{"compound": "K(NH₃)₂NH₂", "space_group": "C222₁", "method": "r2SCAN+rVV10 and r2SCAN", "remark": "signs depend on the cell's orientation", "piezoelectric tensor component e14 [C/m2]": -0.01, "piezoelectric tensor component e25 [C/m2]": -0.02, "piezoelectric tensor component e36 [C/m2]": -0.08}
{"compound": "NdGa₂Al₂", "space_group": "I4/mmm", "method": "DFT (r2SCAN)", "rms thermal displacement of Nd atoms parallel to c at 298 K [Å]": 0.095, "u_rms of Nd perpendicular to c at 298 K [Å]": 0.090, "rms thermal displacement of Ga atoms parallel to c at 298 K [Å]": 0.094, "u_rms of Ga perpendicular to c at 298 K [Å]": 0.094, "rms thermal displacement of Al atoms parallel to c at 298 K [Å]": 0.098, "u_rms of Al perpendicular to c at 298 K [Å]": 0.098}
{"compound": "KNaReH9", "space_group": "Pnma", "method": "DFT (r2SCAN)", "remark": "without LO-TO splitting", "highest Γ-point phonon frequency [cm⁻¹]": 2095}
{"compound": "SrCoSbO₅", "space_group": "C2/c", "method": "r2SCAN+U and HSE06", "ε_inf": 4.09, "vibrational part of the static dielectric constant": 13.0, "optical refractive index": 2.02, "birefringence magnitude": 0.170, "sub-gap reflectivity R": 0.115, "electronic dipole polarizability [Å³ per formula unit]": 13.0}
{"compound": "TiS₂", "space_group": "P6₃mc", "system": "mobile electrons", "method": "r2SCAN with spin–orbit coupling", "remark": "The undoped crystal's own electrons and holes change the coefficient by 10 μV/K or more up to 10¹⁹ per cm³ at 300 K, up to 10²⁰ at 600 K and up to 10²¹ at 900 K, and the second set's often at heavier doping and lower temperature too. Those values, of which some even have their sign reversed, hang on the gap, and on giving electrons and holes the same relaxation time. r2SCAN usually makes a gap too narrow. HSE06 gives these bands a gap of 0.68 eV", "S at carrier concentration 1e+18 cm⁻³ and T = 600 K [μV/K]": 80, "S at carrier concentration 1e+19 cm⁻³ and T = 600 K [μV/K]": 24, "S at carrier concentration 1e+20 cm⁻³ and T = 600 K [μV/K]": -277, "S at carrier concentration 1e+21 cm⁻³ and T = 600 K [μV/K]": -168}
{"compound": "Sr₃CaSn₄O₁₂", "space_group": "Pm", "method": "hybrid DFT (HSE06)", "ε_inf": 3.80, "optical refractive index": 1.95, "birefringence magnitude": 0.006, "sub-gap reflectivity R": 0.104, "electronic dipole polarizability [Å³ per formula unit]": 30.1}
{"compound": "MgZn₃S₄", "space_group": "P4̄3m", "method": "DFT (r2SCAN)", "root-mean-square displacement of Mg along one axis at 298 K [Å]": 0.105, "root-mean-square displacement of Zn along one axis at 298 K [Å]": 0.105, "root-mean-square displacement of S along one axis at 298 K [Å]": 0.094}
{"compound": "Pt₇Cu", "space_group": "Fm3̄m", "method": "PBEsol with spin–orbit coupling", "superconducting critical temperature Tc at μ* = 0.10 [K]": 0.48, "superconducting critical temperature Tc at μ* = 0.16 [K]": 0.00}
{"compound": "SmBr₃", "space_group": "Cmcm", "method": "r2SCAN+rVV10", "root-mean-square displacement of Sm along one axis at 0 K [Å]": 0.038, "root-mean-square displacement of Br along one axis at 0 K [Å]": 0.047}
{"compound": "Sr2MgSbAs", "space_group": "Cmc21", "method": "r2SCAN with spin–orbit coupling", "undoped a-axis Seebeck coefficient at 600 K [μV/K]": -349, "undoped a-axis Seebeck coefficient at 900 K [μV/K]": -257, "thermoelectric power of the undoped crystal parallel to the b axis at 600 K [μV/K]": -162, "thermoelectric power of the undoped crystal parallel to the b axis at 900 K [μV/K]": -45, "Seebeck coefficient Sc of the undoped material at 600 K [μV/K]": -350, "Seebeck coefficient Sc of the undoped material at 900 K [μV/K]": -304}
{"compound": "LiAs", "space_group": "P21/c", "system": "electrons", "method": "r2SCAN with spin–orbit coupling", "remark": "The undoped crystal's own electrons and holes change the coefficient by 10 μV/K or more up to 10¹⁸ per cm³ at 600 K and up to 10¹⁹ at 900 K, and the second set's often at heavier doping and lower temperature too. Those values hang on the gap, and on giving electrons and holes the same relaxation time. r2SCAN usually makes a gap too narrow. HSE06 gives these bands a gap of 0.98 eV", "S at carrier concentration 1e+18 cm⁻³ and T = 600 K [μV/K]": -571, "S at carrier concentration 1e+19 cm⁻³ and T = 600 K [μV/K]": -388, "S at carrier concentration 1e+20 cm⁻³ and T = 600 K [μV/K]": -203, "S at carrier concentration 1e+21 cm⁻³ and T = 600 K [μV/K]": -83}
{"compound": "TaS₃", "space_group": "P2₁/m", "system": "mobile electrons", "method": "r2SCAN with spin–orbit coupling", "remark": "The undoped crystal's own electrons and holes change the coefficient by 10 μV/K or more up to 10¹⁹ per cm³ at 300 K, up to 10²⁰ at 600 K and up to 10²⁰ at 900 K, and the second set's often at heavier doping and lower temperature too. Those values hang on the gap, and on giving electrons and holes the same relaxation time. r2SCAN usually makes a gap too narrow. HSE06 gives these bands a gap of 0.49 eV", "S at carrier concentration 1e+18 cm⁻³ and T = 300 K [μV/K]": -68, "S at carrier concentration 1e+19 cm⁻³ and T = 300 K [μV/K]": -247, "S at carrier concentration 1e+20 cm⁻³ and T = 300 K [μV/K]": -112, "S at carrier concentration 1e+21 cm⁻³ and T = 300 K [μV/K]": -13}
{"compound": "BaCoNb₂O₈", "space_group": "P1̄", "system": "temp. 600 K", "method": "r2SCAN+U", "median phonon mean free path for heat conduction [nm]": 1.6, "median velocity of the phonons responsible for heat conduction [km/s]": 2.2, "median phonon lifetime (heat-carrying modes) [ps]": 0.81}
{"compound": "CuTaO₃", "space_group": "Pnma", "system": "mobile electrons", "method": "r2SCAN with spin–orbit coupling", "remark": "The undoped crystal's own electrons and holes change the coefficient by 10 μV/K or more up to 10¹⁹ per cm³ at 900 K, and the second set's often at heavier doping and lower temperature too. Those values hang on the gap, and on giving electrons and holes the same relaxation time. r2SCAN usually makes a gap too narrow. HSE06 gives these bands a gap of 2.03 eV", "S at carrier concentration 1e+18 cm⁻³ and T = 600 K [μV/K]": -702, "S at carrier concentration 1e+19 cm⁻³ and T = 600 K [μV/K]": -509, "S at carrier concentration 1e+20 cm⁻³ and T = 600 K [μV/K]": -317, "S at carrier concentration 1e+21 cm⁻³ and T = 600 K [μV/K]": -140}
{"compound": "Rb₃Au₃Sb₂", "space_group": "R3̄m", "system": "hole carriers", "method": "r2SCAN with spin–orbit coupling", "remark": "The undoped crystal's own electrons and holes change the coefficient by 10 μV/K or more up to 10¹⁸ per cm³ at 900 K, and the second set's often at heavier doping and lower temperature too. Those values hang on the gap, and on giving electrons and holes the same relaxation time. r2SCAN usually makes a gap too narrow. HSE06 gives these bands a gap of 1.46 eV", "peak relaxation-time-normalized power factor at 300 K [×10¹⁰ W/(m K² s)]": 23, "peak relaxation-time-normalized power factor at 600 K [×10¹⁰ W/(m K² s)]": 37, "peak relaxation-time-normalized power factor at 900 K [×10¹⁰ W/(m K² s)]": 47}
{"compound": "Ca2WO5", "space_group": "C2", "method": "DFT (r2SCAN)", "average self-force constant of Ca [N/m]": 146, "average self-force constant of W [N/m]": 764, "average self-force constant of O [N/m]": 230}
{"compound": "CsYbCl₃", "space_group": "Pm3̄m", "method": "r2SCAN+rVV10", "remark": "without LO-TO splitting", "highest Γ-point phonon frequency [cm⁻¹]": 251}
{"compound": "Bi₄MgO₈", "space_group": "P1", "method": "DFT (r2SCAN)", "remark": "signs depend on the cell's orientation", "piezoelectric strain tensor component d31 [pC/N]": -10.7, "piezoelectric strain tensor component d32 [pC/N]": 1.9, "piezoelectric strain tensor component d33 [pC/N]": 8.7, "piezoelectric strain tensor component d34 [pC/N]": 1.0, "piezoelectric strain tensor component d35 [pC/N]": -79.2, "piezoelectric strain tensor component d36 [pC/N]": -50.5}
{"compound": "Cu₂(AsO₄)Cl", "space_group": "P2₁/m", "method": "DFT (r2SCAN)", "mean atomic volume [Å³/atom]": 14.0, "experimental value": "volume 13.96 Å³/atom (diffraction)"}
{"compound": "Lu(OH)₂Cl", "space_group": "Pnma", "system": "temp. 300 K", "method": "r2SCAN+rVV10", "median speed of heat-carrying phonons along the highest-κ direction [km/s]": 2.0, "κ-weighted median phonon lifetime for transport along the most conductive direction [ps]": 7.2}
{"compound": "coccinite (HgI₂)", "system": "hole carriers", "method": "r2SCAN with spin–orbit coupling", "S at carrier concentration 1e+18 cm⁻³ and T = 900 K [μV/K]": 650, "S at carrier concentration 1e+19 cm⁻³ and T = 900 K [μV/K]": 457, "S at carrier concentration 1e+20 cm⁻³ and T = 900 K [μV/K]": 272, "S at carrier concentration 1e+21 cm⁻³ and T = 900 K [μV/K]": 132}
{"compound": "MnSc2O4", "space_group": "Fd-3m", "method": "r2SCAN+U", "average self-force constant of Mn [N/m]": 136, "average self-force constant of Sc [N/m]": 269, "average self-force constant of O [N/m]": 183}
{"compound": "CsLaCdTe₃", "space_group": "Cmcm", "method": "r2SCAN+rVV10 and r2SCAN", "hole Fröhlich parameter αh": 1.93, "hole polaron binding energy [meV]": 32, "hole polaron effective mass [mₑ]": 0.91, "average LO phonon energy [meV]": 17}
{"compound": "TiW₃", "space_group": "P4/mmm", "method": "DFT (r2SCAN)", "EPC constant λ": 0.48, "Σλ_ν/λ for the three lowest phonon branches (ν = 1–3) [%]": 41, "superconducting Tc [K]": 0.91, "superconducting Tc from anisotropic theory [K]": 1.0, "critical temperature Tc estimated with McMillan's equation [K]": 1.1, "Allen-Dynes superconducting critical temperature [K]": 1.1}
{"compound": "Mg₂InAlF₈", "space_group": "C2/m", "method": "DFT (r2SCAN)", "remark": "has imaginary modes", "most negative phonon frequency [cm⁻¹]": -60, "phonon cutoff frequency [cm⁻¹]": 732, "highest LO phonon frequency at Γ [cm⁻¹]": 732}
{"compound": "Ti₄SiN₃", "space_group": "P6₃/mmc", "method": "DFT (r2SCAN)", "phonon cutoff frequency [cm⁻¹]": 599, "phonon band centre [cm⁻¹]": 366, "Debye temperature θD from the average phonon frequency [K]": 703, "largest gap in the vibrational density of states (VDOS) [cm⁻¹]": 91, "zero-point energy [meV atom⁻¹]": 68.1, "cv at 298 K [J/(g K)]": 0.581}
{"compound": "BaC2", "space_group": "C2/c", "system": "electrons", "method": "r2SCAN with spin–orbit coupling", "(PF/τ)_max (900 K, abs(S) ≥ 100 μV/K) [×10¹⁰ W/(m K² s)]": 21}
{"compound": "FeSi₄P₄", "space_group": "P1", "method": "DFT (r2SCAN)", "(∂Eg/∂T)_V at 300 K [meV/K]": -0.24, "zero-point vibrational correction to the bandgap without lattice expansion [meV]": -77, "electron-phonon renormalization of the band gap at 300 K (fixed lattice) [meV]": -115}
{"compound": "Na(C2H5O2N)(NO3)", "space_group": "Cc", "method": "DFT (r2SCAN)", "average vibrational frequency of the sodium atoms [cm⁻¹]": 160, "average vibrational frequency of the carbon atoms [cm⁻¹]": 896, "average vibrational frequency of the oxygen atoms [cm⁻¹]": 456, "average vibrational frequency of the nitrogen atoms [cm⁻¹]": 827, "average vibrational frequency of the hydrogen atoms [cm⁻¹]": 1746}
{"compound": "AgAlP₂Se₆", "space_group": "C2", "method": "r2SCAN+rVV10 and r2SCAN", "remark": "signs depend on the cell's orientation", "piezoelectric strain tensor component d34 [pC/N]": 1.9, "piezoelectric strain tensor component d36 [pC/N]": -0.1}
{"compound": "Ba₂SrCaSe₄", "space_group": "P2/m", "method": "r2SCAN and r2SCAN+rVV10", "ε_inf": 4.92, "vibrational part of the static dielectric constant": 6.72, "optical refractive index": 2.22, "birefringence magnitude": 0.012, "sub-gap reflectivity R": 0.143, "electronic dipole polarizability [Å³ per formula unit]": 34.6}
{"compound": "MoN2", "space_group": "P63/mmc", "system": "at 300 K", "method": "DFT (r2SCAN)", "lattice contribution to the thermal conductivity along a within one grain of size 100 nm [W/m·K]": 47, "phonon thermal conductivity in the b direction inside one 100 nm grain [W/m·K]": 47, "c-axis κph within one 100 nm crystallite [W/m·K]": 38}